First-principles data

## Nb3AsTe3 (P63/m), Pb substituting for As, 1 in 6
MGGAC results
density of states within about 0.4 eV of the Fermi energy: 0.424 states/eV per atom

## In4Sn5 (I4/mmm), neutral missing In atom (v_In), 27-atom simulation cell
HISS results
density of states within about 0.4 eV of the Fermi energy: 0.407 states/eV per atom

## Hf3TaSe8 (P2/m), atomically thin sheet, 1 ML
rev-vdW-DF2 results
heat of formation: -1.16 eV atom⁻¹

## In2Al (C2/c), substitutional Ga on the Al site (Ga_Al), 1 out of 8
BLYP results
density of states within about 0.4 eV of the Fermi energy: 0.404 states/eV per atom

## (10-10) MgIr2 surface (P63/mmc), thickness t = 13.4 Å
HISS results
vacuum work function: 4.15 eV

## (010) AgGeSiP3 surface (Cm), thickness t = 7.5 Å
PBEsol results
remark: doubtful: the gap is so narrow that the bands may be crossed or inverted
calculated VBM–CBM gap: 0.14 eV

## La2Au3Cu (Pmm2), neutral La-on-Au antisite defect (La_Au) (next to 3 Au), 24-atom supercell, referenced to the pure elements
vdW-DF3-opt1 results
remark: doubtful: it includes the strain energy of another functional's geometry
energy of formation: 1.62 eV

## Nb5SnGe2 (Fmmm), neutral Nb-on-Sn antisite defect (Nb_Sn), 32-atom supercell, referenced to the pure elements
PBEsol results
energy of formation: 2.21 eV

## CuGa2AsTe2, (100) film, about 10 Å thick (on the ordered crystal's own axes), with Sb for the outermost As
r2SCAN results
EA: 4.06 eV

## (100) CuIrS2 surface (C2/m), thickness t = 11.7 Å
HSE06 results
calculated VBM–CBM gap: 1.32 eV

## Cd2Si (Fm-3m)
PBEsol results
average volume per atom: 21.5 A^3/atom

## Ba2CuTeO6 (I4/mmm), neutral O interstitial, 30-atom cell
PBEsol results
largest displacement magnitude among host-lattice atoms: 0.586 Å

## In2AlAs3 (C2), (100) surface, 6.3 Å film
HSE06 results
calculated VBM–CBM gap: 0.93 eV

## layered perovskite Sr2Nb2O7 (Cmc21)
PBEsol results
average volume per atom: 13.7 A^3/atom
observed: volume 13.58 Å³/atom (diffraction)

## (110) RhNi4 surface (I4/mmm), thickness t = 7.2 Å
MACE-MPA-0 (machine-learned potential) results
specific surface energy: 2.51 J m-2

## MnPd3Al4 (P4/mmm), substitutional Re on the Mn site (Re_Mn), 1 out of 4
PBEsol results
substitution energy E_sub: 0.22 eV

## alpha-Pt2Si, substitutional Pb on the Si site (Pb_Si), 1 out of 8
r2SCAN results
lattice parameter a: 3.969 Å
c lattice constant: 6.142 Å
mean distance between the dopant and its 8 nearest neighbours: 2.704 Å
lattice volume change on a per-atom basis: 4.443 %

## Ni2SeS3, atomically thin sheet
optB86b-vdW results
ionization energy: 5.56 eV

## Ti3GaC (Cmmm), neutral Ti vacancy (site 3 of 3), 30-atom cell, from the pure elements
r2SCAN+D3(BJ) results
energy of formation: 3.10 eV

## (010) YScIn2N4 surface (P21/m), thickness t = 6.6 Å
r2SCAN results
specific surface energy: 2.04 J m-2

## Hf3Zr3GaSb2 (P-62m)
PET-OMAD-S (machine-learned potential) results
remark: without LO-TO splitting
maximum zone-center phonon frequency (no LO-TO splitting): 261 cm^-1

## (10-10) La3CrAl3Ge2 surface (P-62m), thickness t = 12.4 Å
r2SCAN+rVV10 results
remark: doubtful: it includes the strain energy of another functional's geometry
specific surface energy: 1.24 J m-2

## Ga3AlNP3 (Pmm2), Si substituting for Ga (site 3 of 3), 1 in 12
mTASK results
calculated largest eigenvalue gap in the neighborhood of the Fermi level: 1.681 eV
calculated HOMO-LUMO gap: 0.000 eV

## RuZn2Si, (10-10)-oriented slab, around 10 Å in thickness, indices relative to the ordered structure's axes, outermost Ru exchanged for Rh
r2SCAN results
vacuum work function: 4.26 eV

## CaMg2Ir (Cmcm), substitutional Pb on the Mg site (Pb_Mg), 1 out of 16
r2SCAN+SOC results
remark: doubtful: it includes the strain energy of another functional's geometry
substitution energy E_sub: -0.11 eV

## La2AuCu (Pmn21)
SevenNet-l3i5 (machine-learned potential) results
polycrystalline shear modulus in the Voigt-Reuss-Hill approximation: 8.71 GPa
E_Hill: 24.86 GPa
Poisson's ratio (Voigt–Reuss–Hill average): 0.426
polycrystalline longitudinal sound velocity: 2.836 km s⁻¹
S-wave velocity of the polycrystalline material: 1.017 km s⁻¹
Debye temperature (elastic): 115.4 K

## (010) Hg2Zn3S4Se surface (Cm), thickness t = 5.9 Å
r2SCAN+D4 results
ionization energy: 6.02 eV

## HfGe3O8 (P2/m), neutral missing O atom (v_O) (site 4 of 4), 48-atom supercell, referenced to the pure elements
r2SCAN+rVV10 results
remark: doubtful: it includes the strain energy of another functional's geometry
energy of formation: 5.96 eV

## Ag2TeO3 (P21/c), (001) surface, 3.6 Å film
HSE12s results
ionization energy: 5.51 eV

## (001) pyroxene CaZnGe2O6 surface, thickness t = 10.5 Å
PBEsol results
ionization energy: 6.35 eV

## (110) Ti3Ru surface (P4/mmm), thickness t = 6.4 Å
PBEsol results
specific surface energy: 2.17 J m-2

## Mg3Y4Ir (P4/mmm), substitutional Ca on the Y site (Ca_Y) (14-fold site), 1 out of 16
r2SCAN results
substitution energy E_sub: 0.23 eV